Computed values

Calculations on fergusonite LaNbO4 (space group C2/c, No. 15) with HSEsol yield a unit-cell parameter a of 7.220 angstrom, a lattice parameter b of 11.373 angstrom, a c lattice constant of 5.129 angstrom and an interaxial angle β of 130.08 degrees. As measured, LaNbO4 (C2/c) has a = 7.358, b = 11.538, c = 5.213 Å (single crystal, single-crystal X-ray diffraction, on the paper's own axes).

With HSE06, we obtain for LaTi2Al20 (space group Fd-3m) a unit-cell parameter a of 14.688 angstrom. Measurements on it find a = 14.771 Å (298 K, diffraction).

Calculations on NaBaP3O9 (space group P2_12_12_1, No. 19) with rev-vdW-DF2 yield a unit-cell parameter a of 5.759 angstrom, a lattice parameter b of 11.096 angstrom and a c lattice constant of 12.319 angstrom. Experimentally, it has a = 5.785, b = 11.055, c = 12.278 Å (diffraction, on the paper's own axes).

With optB88-vdW, we obtain for Pt2B (space group P6_3/mmc, No. 194) a unit-cell parameter a of 2.954 angstrom and a c lattice constant of 10.411 angstrom.